Calculated properties

* YOI (space group P4/nmm): DFT (PBE) E_f -2.73 eV per atom
* KPbIO₆ (space group P312, trigonal): r2SCAN+rVV10 E_f -0.90 eV per atom
* (SeS₇)₂(I₂) (space group P1̄, triclinic): r2SCAN+D4 E_f 0.03 eV per atom
* P₂NH₃S₂ (space group P1, triclinic): r2SCAN+D4 E_f -0.23 eV per atom
* ZrCoSn (space group P-62m): DFT (r2SCAN) E_f -0.44 eV per atom
* CoAlO₃ (space group R3̄, rhombohedral): DFT (r2SCAN) E_f -2.27 eV per atom
* Li7Sc3Zr3S13 (space group P3m1): DFT (r2SCAN) E_f -1.83 eV per atom
* monogermane (space group R3, rhombohedral): r2SCAN+rVV10 E_f 0.15 eV per atom
* chromium(III) vanadate (space group Pnc2, orthorhombic): r2SCAN+U E_f -2.33 eV per atom
* LaVF7 (space group Pmmn): r2SCAN+rVV10 E_f -3.74 eV per atom
* Lu2MgSe4 (space group P4122): r2SCAN+rVV10 E_f -1.90 eV per atom
* LaFe₃CoB₄ (space group Pc, monoclinic): DFT (r2SCAN) E_f -0.28 eV per atom
* MnRuBr₆ (space group P312, trigonal): r2SCAN+U+rVV10 E_f -0.69 eV per atom
* Sr₃Sc₂Si₃O₁₂ (space group Ia3̄d, cubic): DFT (r2SCAN) E_f -3.41 eV per atom
* Cs₂K₃Cu₇P₄ (space group P3̄m1, trigonal): DFT (r2SCAN) E_f -0.34 eV per atom
* Tm₄NiGe₃ (space group Cm, monoclinic): DFT (PBE) E_f -0.74 eV per atom
* BaCo₄TcO₇ (space group F4̄3m, cubic): r2SCAN+U E_f -1.67 eV per atom
* YFeCo (space group Imma): DFT (PBEsol) E_f -0.14 eV per atom
* LiLuSi₂O₆ (space group C2/c, monoclinic): DFT (PBE) E_f -2.91 eV per atom
* Ba₂LaTaO₆ (space group I4/m, tetragonal): DFT (r2SCAN) E_f -3.38 eV per atom
* La₃W₂N₇ (space group Fmm2, orthorhombic): r2SCANh E_f -1.29 eV per atom
* platinum diantimonide (space group Pnnm, orthorhombic): DFT (r2SCAN) E_f -0.52 eV per atom [observed: PtSb2 (Pa-3): formation enthalpy = -161 kJ/mol (at 298 K, by direct synthesis calorimetry)]
* Cd₃AsBr₃ (space group P4̄m2, tetragonal): DFT (r2SCAN) E_f -0.65 eV per atom
* LiEu2SbO6 (space group R3): DFT (r2SCAN) E_f -2.48 eV per atom
* Ni₂ZrAl (space group P6₃/mmc, hexagonal): DFT (r2SCAN) E_f -0.64 eV per atom
* La₃FeSb₆ (space group C222, orthorhombic): DFT (r2SCAN) E_f -0.89 eV per atom
* Ra₉Pr₄W₁₁O₄₈ (space group P4̄, tetragonal): DFT (r2SCAN) E_f -2.86 eV per atom
* Rb₄K₂Xe₃Te₃ (space group I4/mmm, tetragonal): DFT (r2SCAN) E_f -0.85 eV per atom
* ZnPdO₃ (space group R3̄, rhombohedral): DFT (r2SCAN) E_f -0.94 eV per atom
* Cs₃MnO₄ (space group I4̄2m, tetragonal): DFT (PBE) E_f -1.65 eV per atom
* LuHfCu₃Al (space group P6₃mc, hexagonal): DFT (r2SCAN) E_f -0.28 eV per atom
* EuPt₃In₂ (space group P6/mmm, hexagonal): DFT (PBE) E_f -0.65 eV per atom